Calculated properties

- LaLuO3 (space group P21/m): DFT-PBE lattice parameter a 5.881 angstrom, length of lattice vector b 3.753 angstrom, ρ 8.230 g cm⁻³, mean nearest-neighbour distance 2.242 angstrom, lattice angle β of the conventional cell 90.90 °
- ordered SnS0.5Te0.5 (space group P4/mmm, No. 123): DFT-PBE lattice parameter a 4.349 angstrom, unit-cell parameter c 6.192 angstrom, ρ 5.630 g cm⁻³, mean nearest-neighbour distance 3.075 angstrom, distance from sulfur to the closest atom in its first coordination shell 3.075 angstrom, maximum first-shell S–neighbour separation r_max 3.096 angstrom
- Li2W2O7 (space group P-1): DFT (r2SCAN) lattice parameter a 5.072 angstrom, length of lattice vector b 7.048 angstrom, unit-cell parameter c 8.343 angstrom, ρ 6.010 g cm⁻³, mean nearest-neighbour distance 1.832 angstrom, distance from oxygen to the closest atom in its first coordination shell 1.740 angstrom; vs measured: a = 5.056, b = 7.05, c = 8.29 Å (single crystal, single-crystal X-ray diffraction, on the paper's own axes)
- AlB7N8 (space group Imm2, No. 44), at 1.5 GPa: PBE+D3(BJ) lattice parameter a 2.573 angstrom, length of lattice vector b 24.96 angstrom, unit-cell parameter c 4.525 angstrom, ρ 2.453 g cm⁻³, mean nearest-neighbour distance 1.475 angstrom, distance from boron to the closest atom in its first coordination shell 1.329 angstrom
- AgIn (space group C2/m, No. 12), +1.5% biaxial strain in the (001) plane: DFT (r2SCAN) lattice parameter a 5.063 angstrom, length of lattice vector b 3.743 angstrom, unit-cell parameter c 4.810 angstrom, ρ 8.617 g cm⁻³, mean nearest-neighbour distance 2.845 angstrom, distance from indium to the closest atom in its first coordination shell 2.845 angstrom
- PtPdSi2 (space group Pmn2_1, No. 31), +3% uniaxial strain along [010]: DFT (r2SCAN) lattice parameter a 3.496 angstrom, length of lattice vector b 5.751 angstrom, unit-cell parameter c 6.009 angstrom, ρ 9.832 g cm⁻³, mean nearest-neighbour distance 2.435 angstrom, distance from silicon to the closest atom in its first coordination shell 2.432 angstrom
- Ta3NbN4O4 (space group Cm), -1% biaxial strain in the (100) plane: DFT (r2SCAN) lattice parameter a 13.16 angstrom, length of lattice vector b 3.824 angstrom, unit-cell parameter c 6.673 angstrom, ρ 7.813 g cm⁻³, mean nearest-neighbour distance 1.939 angstrom, distance from niobium to the closest atom in its first coordination shell 1.902 angstrom
- NiAg2Cu4 (space group I4mm, No. 107), at 12 GPa: DFT-PBEsol lattice parameter a 2.711 angstrom, unit-cell parameter c 22.68 angstrom, ρ 10.53 g cm⁻³, mean nearest-neighbour distance 2.454 angstrom, distance from nickel to the closest atom in its first coordination shell 2.380 angstrom, maximum first-shell Ni–neighbour separation r_max 2.381 angstrom
- InGa3Al2As6 (space group P3m1, No. 156): DFT (r2SCAN) lattice parameter a 4.061 angstrom, unit-cell parameter c 19.91 angstrom, ρ 4.830 g cm⁻³, mean nearest-neighbour distance 2.464 angstrom
- Ga2InN3 (space group P-3m1), +1% uniaxial strain along [11-20]: DFT-PBE lattice parameter a 3.124 angstrom, unit-cell parameter c 7.684 angstrom, ρ 7.524 g cm⁻³, mean nearest-neighbour distance 2.168 angstrom, distance from indium to the closest atom in its first coordination shell 2.308 angstrom, maximum first-shell In–neighbour separation r_max 2.312 angstrom
- A-site-ordered perovskite calcium copper ruthenate: DFT-PBE lattice parameter a 7.471 angstrom, ρ 6.586 g cm⁻³, mean nearest-neighbour distance 1.988 angstrom; vs measured: a = 7.41 Å
- hexagonal diamond Si (space group P63/mmc): DFT-PBEsol lattice parameter a 3.827 angstrom, unit-cell parameter c 6.324 angstrom, ρ 2.325 g cm⁻³, mean nearest-neighbour distance 2.349 angstrom; vs measured: a = 3.8, c = 6.28 Å (δ-Si, α-La type, decompressed from β-Si); Si (phase not stated): density 2.33 g/cm³ (77 K)